Calculated properties

* Na2LiN3O6 (Imm2), (010) surface, 15.4 Å film: HSE06@PBE ionisation energy 6.32 eV
* zirconium disulphide (P-3m1, no. 164), two-dimensional structure, number of layers: 3: LDA ionisation energy 6.45 eV [lab value: ZrS2 (P-3m1): ionisation energy 6.9 eV (single crystal, (001) face, photoemission threshold)]